rhombohedral manganese(III) oxide (R-3, no. 148)
functional: r2SCAN+U
density: 5.11 g/cm³
measured: Mn2O3 (phase not stated): density = 4.8 g/cm³

rhombohedral nickel stannate (R-3, no. 148)
functional: r2SCAN
maximum atomic magnetic moment μ_max: 1.66 μ_B
magnetization: 0.00 T
energy change from FM to the most stable non-FM ordering: -4 meV per magnetic atom

Br (Cmce)
functional: r2SCAN+D3
cell volume per atom: 31.3 Å³/atom
measured: volume = 32.57 Å³/atom (123 K, diffraction)

triclinic thionyl chloride (P-1, no. 2)
functional: rev-vdW-DF2
density: 2.06 g/cm³

monoclinic (PH4)(PF3)2(PO2F2) (C2, no. 5)
functional: r2SCAN+rVV10
cell volume per atom: 12.9 Å³/atom

orthorhombic K2AgSb (Cmcm, no. 63)
functional: HSEsol
theoretical direct gap Eg^dir: 1.88 eV
theoretical Eg^SOC: 1.59 eV
density: 3.81 g/cm³
energy above the lowest-energy combination of other phases: -30 meV/atom

monoclinic Li3Zn2OsO6 (C2/m, no. 12)
functional: r2SCAN
formation enthalpy: -1.71 eV per atom

monoclinic LiGd2AuO6 (P2_1/c, no. 14)
functional: PBE
density: 8.42 g/cm³
energy above the lowest-energy combination of other phases: 51 meV/atom
cohesive energy Ec: 5.13 eV per atom

monoclinic BeHF (C2, no. 5)
functional: r2SCAN+rVV10
formation enthalpy: -1.78 eV per atom

TlAgF2 (Fm-3m)
functional: HSE06
net magnetic moment μ: 0.00 μ_B/atom

rhombohedral Ba2PCl (R-3m, no. 166)
functional: r2SCAN
density: 3.98 g/cm³
energy above the lowest-energy combination of other phases: -53 meV/atom
cohesive energy Ec: 4.16 eV per atom
measured: density = 4.01 g/cm³ (anti-α-NaFeO2 type)

Na3BS3 (C2/c)
functional: PBE
density: 1.95 g/cm³
energy above the lowest-energy combination of other phases: -51 meV/atom
cohesive energy Ec: 3.63 eV per atom

monoclinic potassium zirconate (C2/m, no. 12)
functional: r2SCAN
cell volume per atom: 15.4 Å³/atom
measured: K2ZrO3 (Pnma): volume = 18.20 Å³/atom (diffraction)

tetragonal YOs2P2 (I4/mmm, no. 139)
functional: PBE
cell volume per atom: 16.0 Å³/atom

Fe2PtGa (P4/mmm)
functional: r2SCAN
formation enthalpy: -0.32 eV per atom

monoclinic gadolinium oxyfluoride (P2/m, no. 10)
functional: the learned potential PET-OMATPES, at its own relaxed structure and not DFT's
MLIP-relaxed volume: 20.64 Å³/atom
MLFF-predicted E_form after MLFF relaxation: -3.898 eV per atom
ML-potential decomposition energy (negative if stable, all structures relaxed with the same potential): 225 meV/atom
measured: GdOF (R-3m): formation enthalpy = -1201 kJ/mol, or -4.148 eV/atom (powder, 298 K, oxide melt drop solution calorimetry)

orthorhombic Ba2La2Cu2ZnSiO10 (Aea2, no. 41)
functional: r2SCAN
net magnetic moment μ: 0.00 μ_B/atom

KSrAs (P63/mmc)
functional: optB86b-vdW
formation enthalpy: -0.87 eV per atom

orthorhombic CsMoCl4 (Cmcm, no. 63)
functional: r2SCAN+U+rVV10
cell volume per atom: 31.3 Å³/atom

Rb4O15 (P1)
functional: r2SCAN
remark: the magnetic order is undecided
net magnetic moment μ: 0.21 μ_B/atom

monoclinic Cs2CaThO4 (P2/m, no. 10)
functional: r2SCAN
net magnetic moment μ: 0.00 μ_B/atom

monoclinic ordered Ba0.5Ca0.5MoO4 (C2/c, no. 15)
functional: HSE06
theoretical E_gap: 6.00 eV

WPt2 (Immm)
functional: r2SCAN
cell volume per atom: 15.2 Å³/atom

LiMn2N2 (Pc)
functional: r2SCAN
remark: the magnetic order is undecided
net magnetic moment μ: 0.00 μ_B/atom

monoclinic Cu2SiTe3 (Cc, no. 9)
functional: r2SCAN+rVV10
net magnetic moment μ: 0.00 μ_B/atom

trigonal WReOs2B2 (P3m1, no. 156)
functional: r2SCAN
cell volume per atom: 12.0 Å³/atom

tetragonal Ca2Cr2Si2C (I4/mmm, no. 139)
functional: r2SCAN
cell volume per atom: 17.3 Å³/atom

YAlWO6 (P312)
functional: r2SCAN
net magnetic moment μ: 0.00 μ_B/atom

triclinic NbTeCl3 (P-1, no. 2)
functional: r2SCAN+rVV10
cell volume per atom: 27.2 Å³/atom

LiCo2FeS4 (C2)
functional: r2SCANh
theoretical direct gap Eg^dir: 1.62 eV
density: 3.34 g/cm³

tetragonal La2Pd2In (P4/mbm, no. 127)
functional: PBE
net magnetic moment μ: 0.00 μ_B/atom

LaMnSbO (P4/nmm)
functional: PBE
density: 6.46 g/cm³
energy above the lowest-energy combination of other phases: -14 meV/atom
cohesive energy Ec: 5.19 eV per atom